Calculated properties

formula, space group, case, experiment, functional, remark, result
Ti2Zr2CN3, No. 160, [0001] axis strained uniaxially by -1.2%, -, r2SCAN, -, volume 11 Å³ per atom
In7NAs6, No. 160, "biaxially strained by +1.6% in the (0001) plane, cell otherwise fixed", -, MACE-MPA-0 (machine-learned potential), -, "energy relative to the unstrained cell 5.685 meV/atom; mean in-plane stress, positive in tension 1.990 GPa"
Fe2Co7, P-31m, -, -, PBEsol, -, density of states within about 0.2 eV of the Fermi level 1.057 states/eV per atom; spin polarisation near the Fermi level -64.18 %; largest spin moment on one atom 2.430 μB
Al2Ga2NP3, No. 156, -, -, GFN1-xTB (tight binding), -, volume 20 Å³ per atom
GaNi4Mn4Nb4Si3, No. 215, -, -, HSE06, -, calculated band gap 0.0 eV
SnTe3, No. 129, -, -, mBEEF, -, volume 31 Å³ per atom
ordered Sn0.625Ge0.375O, No. 99, "P4mm configuration, 50% heteroatomic pairs", -, rev-vdW-DF2, -, volume 17 Å³ per atom
Ga4BAs3Sb2, No. 8, -, -, MACE-MPA-0 (machine-learned potential), -, volume 24 Å³ per atom
ordered Zr0.5Ti0.5PdSi, No. 160, -, -, LAK, -, volume 18 Å³ per atom
MnBeTe2, No. 122, -, -, MACE-MPA-0 (machine-learned potential), not the ground state, volume 28 Å³ per atom
CsRbBr2F4, R-3m, -, -, PBEsol, -, hole mass (harmonic mean over directions) 2.268 m_e; shear modulus (Hill average) 5.89 GPa; Young's modulus (Hill average) 15.97 GPa; elastic constant C11 20.87 GPa; elastic constant C12 13.81 GPa
Mn6Si, R-3m, -, -, r2SCAN+rVV10, "doubtful: the run may have ended in a false, metastable or unconverged electronic or spin state", volume 14 Å³ per atom
Al4Cu2Fe, No. 160, -, -, OFR2, -, density of states within about 0.4 eV of the Fermi level 0.406 states/eV per atom
GaIn2S, No. 63, -3% (010) biaxial strain, -, HSE06, doubtful, energy relative to the unstrained cell 13.52 meV/atom
PdCoFe10, No. 12, [010] axis strained uniaxially by +1%, -, PBEsol, -, magnetic moment 2.3 μB per atom
NbP, I41md, -, "a = 3.334, c = 11.378 Å (β, NbAs type), density = 6.5 g/cm³ (tetragonal, 298 K)", r2SCAN, -, lattice constant a 3.337 Å; lattice constant c 11.45 Å; density 6.454 g/cm³; mean distance to the nearest neighbour 2.538 Å
YbCs2BrCl3, No. 67, -, -, PBEsol, -, volume 36 Å³ per atom
In6Rh4Sc3Zr3, No. 38, -, -, PBEsol, -, density of states within about 0.4 eV of the Fermi level 0.589 states/eV per atom
IrNb3, No. 223, [111] axis strained uniaxially by -0.5%, unstrained IrNb3 (Pm-3n): volume = 16.89 Å³/atom (diffraction), PBEsol, -, volume 17 Å³ per atom
CuAg4CoW2, No. 123, constrained to the W2CoPt4Cu lattice, -, r2SCAN, -, density of states within about 0.2 eV of the Fermi level 0.687 states/eV per atom; spin polarisation near the Fermi level -42.84 %; largest spin moment on one atom 2.131 μB
Ta3LuO9, No. 62, -, -, MACE-MPA-0+D3(BJ) (machine-learned potential), -, volume 11 Å³ per atom
B20 RuSi, -, -, band gap = 0.31 eV (activated resistivity), N12-SX, -, calculated smallest direct gap 0.938 eV
Mn3FePd4, P2/m, +1% biaxial strain in the (001) plane, -, PBEsol, -, "density of states within about 0.2 eV of the Fermi level 0.695 states/eV per atom; spin polarisation near the Fermi level -54.89 %; largest spin moment on one atom 3.827 μB; energy relative to the unstrained cell 2.479 meV/atom; mean in-plane stress, positive in tension 2.948 GPa"
ordered Bi2S1.5Te1.5, No. 8, "biaxially strained by +3% in the (0001) plane, cell otherwise fixed", -, PET-OMat-S+D3(BJ) (machine-learned potential), -, "energy relative to the unstrained cell 15.58 meV/atom; mean in-plane stress, positive in tension 2.704 GPa"
YbPt5, Cm, "+2% biaxial strain in the (001) plane, other dimensions held", -, PBEsol, -, "mean in-plane stress, positive in tension 8.100 GPa"
TiHf2O, No. 9, constrained to the Hf2ZrO lattice, -, optB86b-vdW, -, density of states within about 0.2 eV of the Fermi level 0.458 states/eV per atom
AgCo4WNb2, No. 47, [100] axis strained uniaxially by +3%, -, PBEsol, -, "density of states within about 0.2 eV of the Fermi level 0.908 states/eV per atom; energy relative to the unstrained cell 6.111 meV/atom; uniaxial stress, positive in tension 5.316 GPa"
Na2InBO4, I-4, -, -, r2SCAN, -, volume 12 Å³ per atom
CuMnS2, P63/mmc, -, -, PBEsol, -, formation energy -0.4 eV per atom
NiO, No. 139, parallel spin alignment, NiO (Fm-3m): band gap = 4.2 eV (probably from optical gap), rev-vdW-DF2, -, calculated band gap 0.0 eV
MnSr2Ge2OS6, No. 113, magnetic moments reversed on every other (100) plane, -, AM05, -, magnetic moment 0.0 μB per atom
Ti3TaMn4, Fmmm, -, -, r2SCAN+rVV10, -, volume 13 Å³ per atom